Computed values

Ge1 Mg2 O6 Si1 (space group Cm) by MACE-MPA-0 (machine-learned potential) (remark: doubtful: it relaxed to a cell whose proportions differ from the given one's by over 8%) -> shear modulus (Hill average) 39.25 GPa, Young's modulus (Hill average) 98.88 GPa, highest zone-centre vibration of the computed cell 972.3 cm⁻¹, Poisson's ratio (Hill average) 0.260, longitudinal speed of sound in a polycrystal 5.844 km/s, transverse speed of sound in a polycrystal 3.330 km/s
stannite-type Cu2HgSnTe4, Cd_{Cu}, substituted fraction x = 1/8 by PBEsol -> substitution energy -0.19 eV
As2 Ga5 In1 P4 (space group C222), Sn atom occupying a Ga lattice site (Sn<sub>Ga</sub>) (site 1 of 3), 1/10 substitution by TM (remark: doubtful: it includes the strain energy of another functional's geometry) -> substitution energy 1.42 eV
Ti<sub>2</sub>InN MAX phase, B atom occupying a N lattice site (B<sub>N</sub>), 1/8 substitution by r2SCAN+SOC -> substitution energy 2.26 eV
Zr2VSe6, neutral V-on-Zr antisite in a sheet, 36-atom cell by HISS (remark: doubtful: the cells may be in different spin or electronic states, so their differences needn't come from the stated change) -> net spin moment of the cell 6 μB, largest spin moment on one atom 1.887 μB
intermetallic RuCo<sub>3</sub>Ni<sub>3</sub> (space group I4mm) by PBEsol -> volume 10.9 Å³/atom
Mg<sub>2</sub>Cr<sub>2</sub>O<sub>7</sub> (magnesium chromium oxide) (space group C2/m), (110) surface, film 4.9 angstroms in thickness by r2SCAN+rVV10 -> largest spin moment on one atom 0.845 μB
AgAlSe2 (space group P42/m) by PBEsol -> volume 28.1 Å³/atom; vs measured: AgAlSe2 (I-42d): volume = 23.83 Å³/atom (diffraction)
Cu3Al (space group Immm) by r2SCAN -> volume 12.1 Å³/atom
Ge1 Si8 Sn1 (space group P1), neutral native Si interstitial (Si<sub>i</sub>), 30-atom cell, μ<sub>i</sub> = μ<sub>i</sub>(pure element) by vdW-DF-cx (remark: doubtful: it includes the strain energy of another functional's geometry) -> formation energy 3.52 eV
As1 Cu1 O4 (space group I4<sub>1</sub>md), (110) surface, film 9.0 angstroms in thickness by r2SCAN -> electron affinity 7.61 eV
Hg3 Mg1 Se1 Te3 (space group Pmm2) by MACE-MPA-0 (machine-learned potential) -> shear modulus (Hill average) 14.10 GPa, Young's modulus (Hill average) 37.35 GPa, highest zone-centre vibration of the computed cell 228.0 cm⁻¹, Poisson's ratio (Hill average) 0.325, longitudinal speed of sound in a polycrystal 2.890 km/s, transverse speed of sound in a polycrystal 1.472 km/s